Compound  Symmetry  Case  measured  Method  Remark  Result
indium monobromide (InBr)  Cmcm, #63  uniaxially strained by -1% along [100]  -  DFT-LDA  without LO-TO splitting  highest zone-center phonon 109 cm-1
PbInAg7Au  Pm, #6  -  -  DFT-LDA  -  density of states within about 0.2 eV of the Fermi level 0.302 states/eV per atom
TiRuSr2O6  P4/mmm, #123  -  -  GGA-PBE  -  volume 12.3 Å³/atom
2H-carborundum  -  wurtzite starting geometry  band gap = 3.33 eV (optical)  PBE+D3  -  calculated band gap 2.28 eV
anatase titanium(IV) oxide  I4_1/amd, #141  uniaxially strained by +2% along [110]  -  GGA-PBE  -  energy relative to the unstrained cell 2.225 meV/atom; uniaxial stress, positive in tension 3.233 GPa
SnCdO2  P4/mmm, #123  -  -  revTPSS  doubtful: it includes the strain energy of another functional's geometry  formation energy -0.96 eV/atom
Ni3Lu2Si5  Ibam, #72  +2% [010] uniaxial strain, lateral dimensions fixed  -  GGA-PBE  -  mean distance to the nearest neighbour 2.403 Å; shortest distance from Si to its first shell of neighbours 2.253 Å; longest distance from Si to its first shell of neighbours 2.591 Å
NiCoMn2P2  Pmn2_1, #31  ε_biax = +4.5% in the (001) plane  -  DFT-LDA  -  density of states within about 0.4 eV of the Fermi level 0.652 states/eV per atom; spin polarisation near the Fermi level -37.66 %; largest spin moment on one atom 2.416 μB; energy relative to the unstrained cell 47.39 meV/atom; mean in-plane stress, positive in tension 14.81 GPa
VPbCO  P3m1, #156  -  -  GGA-PBEsol  -  density of states at the Fermi level 0.199 states/eV per atom; mean Fermi velocity 5.225 10⁵ m/s
ordered CsAuBr2.5Cl0.5  Fmm2, #42  ε_biax = +1.5% in the (001) plane  -  HSE06@PBE  -  calculated band gap 1.46 eV
ordered Zr0.25Hf0.5Ti0.25S2  C222, #21  -  -  GGA-PBEsol  doubtful: it includes the strain energy of another functional's geometry  formation energy -1.40 eV/atom
CrNbO4  Imm2  -  -  GGA-PBEsol  -  volume 17.3 Å³/atom